First-principles data

At the an estimate of Ce³⁺'s light (r2SCAN+U ΔSCF and a learned potential's force constants, scaled to measurement) level, K3GdI3Br3 (R3) shows an estimated energy of Ce³⁺'s 5d-4f emission of 3.33 eV. According to HSE06, as a correction to r2SCAN, the (0 0 1) face of double perovskite Sr2SmBiO6 (remark: from the mean of two faces 1.1 eV apart; about 1.2 eV more on a face of like energy; 4f levels left out) has an electron affinity by HSE06 of 2.09 eV and an ionisation energy by HSE06 at the most stable face of 5.92 eV. According to DFT (PBEsol), Hf4TaN4 (I4/m) has a volume of 12.3 Å³ per atom. According to HSE06 hybrid DFT, K4Zr5O12 (P-3m1) has a calculated least direct gap of 4.61 eV and a calculated band gap with spin-orbit coupling of 4.61 eV. According to r2SCAN+U, wurtzite ZnO (P63mc) has a volume of 11.8 Å³ per atom. Experiment gives it a volume of 11.90 Å³/atom (298 K, diffraction). According to the study of a defect (r2SCAN, against HSE06's band edges), Co on the Ge site in Ag2CdGeS4 (Pna21) has a defect's formation energy in mid-gap, under the growth that favours it of 1.29 eV. According to r2SCAN+U+rVV10, the (1 1 0) face of distorted infinite-layer CaFeO2 has a surface energy of 1.24 J/m². At the the study of a defect (r2SCAN, against HSE06's band edges) level, Co on the Ge site in α-Ga4GeO8 shows a defect's formation energy in mid-gap, under the growth that favours it of 1.05 eV.